Crystal & Symmetry & System & Theory & Remark & Result & experiment \\
\hline
tetragonal TiTaNiAu(110) & No. 99 & 9.0 Å thin film & DFT (LDA) & doubtful: it includes the strain energy of another functional's geometry & surface energy 2.25 J/m2 & - \\
PtNi3Cu2Al4 & P3m1 & - & DFT-r2SCAN & - & volume 13.7 Å³/atom & - \\
tetragonal RuIrO4(100) & No. 109 & 9.5 Å thin film & DFT-r2SCAN & - & mean distance to the nearest neighbour 1.930 Å; distance between the film's outermost nuclei 8.722 Å; shortest distance between two atoms 1.861 Å & - \\
Ti3B4 & Immm & - & PET-OMAD-S (machine-learned potential) & - & volume 9.5 Å³/atom & - \\
monoclinic Mg3SnSTe3 & No. 8 & - & WC & doubtful: the gap is so narrow that the bands may be inverted & hole mass (harmonic mean over directions) 0.356 m_e & - \\
orthorhombic Au2In(100) & No. 36 & 8.8 Å thin film & DFT-PBEsol & doubtful: the cells may differ in a second way, such as a distortion that only some of them made, so their differences needn't come from the stated change & surface energy 0.75 J/m2 & - \\
cubic calcium metasilicate perovskite & - & - & rigid-ion Morse (force field) & - & volume 9.7 Å³/atom & CaSiO3 (P-1): volume 13.36 Å³/atom (diffraction) \\
trigonal NbSnS3Se & No. 156 & Sb dopant on a Sn site (next to 6 S), 1/6 substitution & HSE06+D3(BJ) & doubtful: it includes the strain energy of another functional's geometry & substitution energy 1.49 eV & - \\